Simulation summary

hexagonal PdLuSi in No. 194; N12; shear modulus (VRH average) 66.46 GPa; Young's modulus (Voigt–Reuss–Hill average) 170.5 GPa; second-order elastic constant C<sub>11</sub> 262.4 GPa; second-order elastic constant C<sub>12</sub> 112.3 GPa; second-order elastic constant C<sub>13</sub> 90.41 GPa; second-order elastic constant C<sub>33</sub> 139.6 GPa
alpha-quartz GeO2 in P3121, +3% biaxial strain in the (0001) plane; PET-OMAD-S (machine-learned potential) (remark: without LO-TO splitting); highest Γ-point phonon frequency 904 1/cm [observed: unstrained GeO2 (P3121): highest zone-centre phonon 960 cm⁻¹ (Raman)]
tetragonal NbV in No. 129; MACE-MPA-0 (machine-learned potential); frequency of the lowest Γ-point optical mode (negative values denote imaginary frequencies) 110.7 1/cm
CaLaSi2 in Cmcm, on the lattice of BaLaSi2; DFT-LDA; near-Fermi-level density of states (DOS, window half-width ≈ 0.2 eV) 0.628 states/eV per atom
B-Ta2O5 in C2/c, -0.5% biaxial strain in the (001) plane; DFT (PBEsol) (remark: without LO-TO splitting); highest Γ-point phonon frequency 946 1/cm
tetragonal CdZn<sub>2</sub>Sc<sub>3</sub> in No. 123; SevenNet-0 (machine-learned potential); bulk modulus 69 GPa
monoclinic W<sub>2</sub>Ta<sub>2</sub>Se<sub>6</sub>TeS in No. 8; HSE06+D3(BJ); calculated bandgap energy 0.0 eV
BaAg2Sn2 in I4/mmm; HSE06 hybrid DFT; heat of formation -0.4 eV/atom
tetragonal Rh<sub>4</sub>TiAl<sub>3</sub> in No. 123, on the lattice of Mg3TiRh4; PET-OMat-S (machine-learned potential) (remark: without LO-TO splitting); highest Γ-point phonon frequency 311 1/cm
MnGa4 in Im-3m, -1% biaxial strain in the (001) plane; r2SCAN+rVV10; near-Fermi-level density of states (DOS, window half-width ≈ 0.4 eV) 0.241 states/eV per atom; maximum atom-resolved spin moment 1.864 μB; energy difference ΔE with respect to the unstrained lattice 2.024 meV/atom; mean in-plane normal stress in the tension-positive convention -1.932 GPa [observed: unstrained MnGa4 (cubic PtHg4 type, Im-3m): ordered moment 0.8 μB (for Mn, 1.5 K, neutron powder diffraction)]
orthorhombic Al<sub>4</sub>NP<sub>3</sub> in No. 38, +1.5% biaxial strain in the (001) plane; v2-sregTM (remark: doubtful: the gap is so narrow that the bands may be crossed or inverted); calculated direct gap E<sub>g</sub>,dir 0.109 eV
tetragonal ZnMg<sub>4</sub>S<sub>5</sub> in No. 87; DFT (PBEsol); conduction-band effective mass 0.39 m_0
cubic Co<sub>4</sub>ZrSc in No. 216; r2SCAN meta-GGA; e-ph coupling constant 0.320; electron mean free path at 300 K 3.230 nm
monoclinic Sc<sub>2</sub>Te<sub>2</sub>O<sub>6</sub>ClF in No. 6; r2SCAN+D3(BJ); calculated bandgap energy 3.7 eV
monoclinic Ga<sub>2</sub>SeTe<sub>2</sub> in No. 9; GAM; V/N 33 Å³/atom
orthorhombic IrV, +1.2% uniaxial strain along [010]; PET-OMat-S (machine-learned potential); V/N 14 Å³/atom [observed: unstrained IrV (Cmmm): volume 13.67 Å³/atom (diffraction)]
rhombohedral KFrI<sub>2</sub> in No. 166, -3% biaxial strain in the (0001) plane; DD-r2SCANH; calculated bandgap energy 6.1 eV
Ba2LuFeO6 in Fm-3m; DFT (PBEsol) (remark: not the ground state); heat of formation -2.6 eV/atom
tetragonal TlLi<sub>2</sub>I<sub>3</sub> in No. 115; PBE0; calculated bandgap energy 4.3 eV
orthorhombic InGa<sub>3</sub>AsBi<sub>3</sub> in No. 38, +1% biaxial strain in the (001) plane; DFT-LDA; calculated bandgap energy 0.0 eV
orthorhombic Al<sub>2</sub>GaYN<sub>4</sub> in No. 25, on the lattice of ScGaAl2N4; DFT (PBEsol); frequency of the lowest Γ-point optical mode (negative values denote imaginary frequencies) 117.7 1/cm; average ε<sub>∞</sub> 5.890; n<sub>∞</sub> (orientational average) 2.427
1T-PdSe2 in P-3m1, +0.75% shear strain between [0001] and [1-100]; HISS; calculated bandgap energy 0.0 eV [observed: unstrained PdSe2 (layered pentagonal, Pbca): band gap 0.49 eV (300 K, photoconductor spectral response)]
tetragonal NiZrSi in No. 139; HSE06 hybrid DFT (remark: doubtful: it includes the strain energy of another functional's geometry); heat of formation -0.9 eV/atom
tetragonal GaK<sub>4</sub>I<sub>5</sub> in No. 79; DFT (PBEsol); frequency of the lowest Γ-point optical mode (negative values denote imaginary frequencies) 27.17 1/cm; average ε<sub>∞</sub> 3.576; n<sub>∞</sub> (orientational average) 1.891; n<sub>e</sub> − n<sub>o</sub> 0.025